## SrCd2As2O8 [R-3]
r2SCAN results
maximum zone-centre phonon frequency ω$_{max}$ of the modelled cell: 873.8 cm⁻¹

## Mo5RuCuAl [Pmm2]
HISS results
calculated band gap: 0.00 eV

## AlB$_{3}$GaN$_{5}$ [R3m], 10 GPa
r2SCAN results
calculated band gap: 2.85 eV

## calcium titanium tin oxide (Ca$_{2}$TiSnO$_{6}$) [Fm$\bar{3}$m]
WC results
calculated band gap: 3.22 eV

## vanadium tantalum niobium carbide (VTa$_{4}$NbC$_{6}$) [P3m1]
optB86b-vdW results
V/N: 10.8 A^3/atom

## barium strontium magnesium phosphide (BaSr$_{3}$Mg$_{2}$P$_{4}$) [Cm]
r2SCAN results
average electronic part of the relative permittivity: 7.071
directionally averaged long-wavelength refractive index: 2.659

## As$_{2}$Cd$_{2}$PSbSi$_{2}$ [C2], uniaxial [010] strain of +1%
mBEEF results
V/N: 24.7 A^3/atom

## Mg-Y-Cu-Ni compound Mg$_{3}$Y$_{6}$Cu$_{2}$Ni [Cmmm]
PBEsol results
min. optical phonon freq. at Γ (imag. as negative): 61.09 cm⁻¹

## barium strontium gallium oxide (BaSr$_{2}$Ga$_{4}$O$_{9}$) [R32]
r2SCAN results
remark: doubtful
min. optical phonon freq. at Γ (imag. as negative): -149.0 cm⁻¹
average electronic part of the relative permittivity: 4.066
directionally averaged long-wavelength refractive index: 2.017
birefringence Δn (n$_{e}$ − n$_{o}$): 0.040

## Ba$_{2}$FInO$_{3}$ [P4/nmm], (001) in-plane biaxial strain of +1%
DD-PBE0 results
calculated band gap: 4.63 eV
experimental value: unstrained Ba2FInO3 (P4/nmm): band gap = 4.28 eV (powder, diffuse reflectance)

## AsNa$_{2}$PZn$_{2}$ [P$\bar{6}$m2]
r2SCAN results
CBM effective mass: 0.12 m_0

## Zr-Ir compound Zr$_{2}$Ir [I4/mcm], sheared by +4.5% between the [100] and [001] axes
OFR2 results
density of electronic states g(E) within roughly 0.2 eV on either side of the Fermi level: 1.134 states/eV per atom
strain energy E$_{s}$: 4.592 meV/atom
shear stress τ: 1.618 GPa